Experiment gives GaN (P63mc) an ionisation energy of 7.5 eV (p-type; sum of electron affinity and band gap). When a (110) slab of beta-GaN (11.3 Å slab) is calculated with LDA, the ionization potential is 5.99 eV.
When NiRhCuAl (space group Pmm2) is calculated with PBEsol, the density of states within about 0.4 eV of the Fermi level is 0.785 states/eV per atom and the energy of mixing from Ni2CuAl and Rh2CuAl in the Pmm2 structure is 33.73 meV/atom.
When a sheet of Ge4H (with Br for the outermost H) is calculated with LAK, the electron affinity is 4.91 eV.
When a nanosheet of AgBiOCl₂ (space group #63) (1 monolayer) is calculated with r²SCAN+D3(BJ), the mean distance to the nearest neighbour is 2.421 Å, the height between the outermost atoms is 5.026 Å, the lattice constant a is 3.543 Å and the lattice constant b is 8.671 Å.
When a sheet of Ge2SeS is calculated with PBEsol, the ionization potential is 4.73 eV.
In experiments on GaAlO3 (alloy, R-3c), the band gap is 6.45 eV (film, XPS energy-loss onset). When a N-on-O substitution (next to 3 Ga) in GaAlO₃ (space group #8) (with 8.33% nitrogen) is calculated with HSE06@PBE (remark: doubtful), the theoretical widest gap near the Fermi level is 2.862 eV.
When a neutral vacancy on the Ga sublattice (next to 4 P) in Ga₃P₂As (space group #119) (cell size N_atoms = 30) is calculated with PBEsol, the largest spin moment on one atom is 0.068 μB.
When the (11-20) surface of AlBN2 (space group P3m1) (5.7 Å film) is calculated with PBE0@PBE, the theoretical band gap is 4.26 eV.
When a (100)-cut slab of PdNiInSb (around 7 Å in thickness, indices relative to the ordered structure's axes, outermost In exchanged for Sn) is calculated with PBEsol, the work function is 4.46 eV.
When an As-on-Ge substitution in TaGe₂ (space group #153) (on 1 of 18 sublattice sites) is calculated with r2SCAN, the density of states within about 0.4 eV of the Fermi level is 0.301 states/eV per atom.
We ran AM05 on a Hf-on-Sc substitution (site 1 of 2) in ordered ScGa₀.₅Al₀.₅O₃ (space group #146) (on 1 of 8 sublattice sites) (remark: doubtful) and found that its net spin moment of the cell is 0.347 μB and its largest spin moment on one atom is 0.037 μB.
We ran r²SCAN+rVV10 on a neutral vacancy on the Ga sublattice in ordered In₀.₇₅Ga₀.₂₅Se (space group #156) (cell size N_atoms = 32) and found that its largest spin moment on one atom is 0.094 μB.
We ran PBEsol on a (112̄0) slab of ordered Hf₀.₅Zr₀.₅N (space group #187) (7.9 Å slab) and found that its work function is 3.87 eV.
We ran PBEsol on a neutral interstitial H atom in ReO3-type WO₃ (cell size N_atoms = 32) (remark: doubtful) and found that its largest spin moment on one atom is 0.355 μB.
When AlGa₅P₃As₃ (space group #8) is calculated with PBEsol+D3 (remark: doubtful: it includes the strain energy of another functional's geometry), the formation energy is -0.36 eV per atom.
We ran PBE on ordered Ga₀.₄Al₀.₆As (space group #160) and found that its hole mass (harmonic mean over directions) is 0.145 m_e.